crystal	space group	functional	result	measured
InTe	C2/m	r²SCAN+rVV10 shifted to the HSE06 gap	calculated absorption onset energy minus bandgap 0.17 eV; E_onset (direct absorption, α = 10/μm) 2.34 eV; α at 589 nm (direct transitions only) 5.9 per μm; theoretical maximum power conversion efficiency of a 0.5 μm thick solar cell from direct absorption 28.0 %	-
Cu3AsO4	P-43m	r²SCAN	cell volume per atom 12.0 Å³/atom	-
WMn5	F-43m	r²SCAN	cell volume per atom 12.8 Å³/atom	-
LaZrO2N	Pnma	HSE	calculated band gap 2.84 eV	band gap 2.8 eV
K2Li2ZrO4	C2/m	HSE	calculated minimum direct energy gap 5.42 eV; calculated band gap with SOC 5.33 eV	-
FrAs2S4	P-1	r²SCAN+rVV10	convex hull distance ΔE_hull 23 meV/atom; crystal density 4.32 g/cm^3; formation energy with SOC -0.497 eV per atom	-
BaMn2C2	I4/mmm	r²SCAN	normalized volume derivative of the magnetic moment, (V/M)(dM/dV) 0.87; modulus of hydrostatic compression 87.1 GPa	-
Ti3V2N4	C2/m	r²SCAN	elastic constant C46 -29.8 GPa	-
Y2O2(CO3)	Cmcm	GW (G0W0 from r²SCAN)	calculated minimum direct energy gap 6.97 eV; Z factor at the valence band edge 0.79; quasi-particle pole strength at the conduction band bottom 0.84; calculated band gap with SOC 6.97 eV; calculated direct band gap with SOC 6.97 eV	-
Cs2Ni(SO4)2·6H2O	P21/c	r²SCAN+U	S 3p PDOS per atom integrated over occupied states 1.2; occupied S 3p band center relative to the valence band maximum -5.69 eV; O 2p PDOS per atom integrated over occupied states 5.0; occupied O 2p band center relative to the valence band maximum -3.15 eV	-
Zr6VZn5	Cmmm	r²SCAN	net spin moment 0.00 μB/atom	-
TlCuScBr6	C2	r²SCAN+U+rVV10	Tl 6s PDOS per atom integrated over occupied states 1.9; occupied Tl 6s band center relative to the valence band maximum -3.34 eV; Tl 6p PDOS per atom integrated over occupied states 0.8; Cu 3d PDOS per atom integrated over occupied states 9.5; occupied Cu 3d band center relative to the valence band maximum -3.41 eV; Sc 3d PDOS per atom integrated over occupied states 1.5	-